Computed values

Task: estimate the BEEF-vdW result for cubic Cs2KMoBr6 (space group Fm-3m, no. 225).
Answer: average volume per atom 39.8 Å^3/atom

Task: estimate the DFT-PBEsol result for scheelite-type LaAsO4.
Answer: average volume per atom 13.2 Å^3/atom

Q: What does DFT-PBEsol give for triclinic Ca2As3PN8 (space group P1, no. 1)?
A: The average volume per atom is 13.2 Å^3/atom.

Q: What does DFT-r2SCAN give for tetragonal LaTi5Al4 (space group P4/mmm, no. 123)?
A: The average volume per atom is 17.9 Å^3/atom.

Q: What does BLYP give for tetragonal MnAuNi (space group I4mm, no. 107) (remark: not the ground state)?
A: The average volume per atom is 15.2 Å^3/atom.

Q: What does rev-vdW-DF2 give for tetragonal Li2PbGeTe4 (space group I-42m, no. 121)?
A: The average volume per atom is 30.5 Å^3/atom.

Q: What does PET-MAD-S 1.6 (machine-learned potential) give for Fr2MgTe2 (space group Ibam)?
A: The average volume per atom is 46.5 Å^3/atom.

Q: What does DFT-PBEsol give for hexagonal YPd2Al3 (space group P6/mmm, no. 191) ((10-10) in-plane biaxial strain of +3%)?
A: The average volume per atom is 17.9 Å^3/atom.

Task: estimate the DFT-r2SCAN result for monoclinic TlMgAlI2Br4 (space group C2, no. 5).
Answer: average volume per atom 34.3 Å^3/atom

Task: estimate the r2SCAN+SOC result for tetragonal Cu4Sn (space group I4/m, no. 87).
Answer: average volume per atom 13.5 Å^3/atom

Q: What does DFT (LDA) give for rhombohedral Ga2Al5As2Sb5 (space group R3m, no. 160) (under uniaxial strain of +2.4% in the [0001] direction)?
A: The average volume per atom is 27.1 Å^3/atom.

Q: What does PET-OMat-S (machine-learned potential) give for rhombohedral Ir2NiPt2 (space group R-3m, no. 166)?
A: The average volume per atom is 14.3 Å^3/atom.

Q: What does HISS give for orthorhombic BaEuRu2Ir2Ge4 (space group C222, no. 21)?
A: The average volume per atom is 19.5 Å^3/atom.

Q: What does SG4 give for monoclinic TaNbPt2Pd8 (space group C2/m, no. 12)?
A: The average volume per atom is 14.9 Å^3/atom.

Task: estimate the r2SCAN+D3(BJ) result for 2H-VTe2 (space group P63/mmc).
Answer: average volume per atom 25.9 Å^3/atom
In experiments on VTe2 (C2/m), the volume is 24.47 Å³/atom (diffraction).

Task: estimate the HSE06+D3 result for BI3 (space group P63/m) (at 2 GPa).
Answer: average volume per atom 33.9 Å^3/atom
Experiment gives BI3 (P63/m) at ambient pressure a volume of 38.48 Å³/atom (diffraction).

Q: What does SevenNet-0 (machine-learned potential) give for hexagonal YN (space group P63/mmc, no. 194)?
A: The average volume per atom is 17.4 Å^3/atom.
Experimentally, YN (Fm-3m) has a volume of 14.50 Å³/atom (diffraction).

Q: What does DFT-PBEsol give for BaAgI5Br (space group P1)?
A: The average volume per atom is 43.0 Å^3/atom.

Task: estimate the OFR2 result for CaCu2Zn2B (space group P4/mmm).
Answer: average volume per atom 14.8 Å^3/atom

Task: estimate the PET-OMat-S (machine-learned potential) result for Cu3AsTe4 (space group I-42m).
Answer: average volume per atom 27.2 Å^3/atom

Task: estimate the TM result for tetragonal B4PAsSb2 (space group I-42m, no. 121) ((001) in-plane biaxial strain of +1.5%).
Answer: average volume per atom 15.2 Å^3/atom

Q: What does DFT-PBEsol give for rhombohedral Zn4HgS5 (space group R3m, no. 160)?
A: The average volume per atom is 20.3 Å^3/atom.

Q: What does DFT (LDA) give for hexagonal Hf2Al (space group P63/mmc, no. 194)?
A: The average volume per atom is 18.8 Å^3/atom.

Q: What does DFT-PBEsol give for In3P2Sb (space group Imm2)?
A: The average volume per atom is 28.2 Å^3/atom.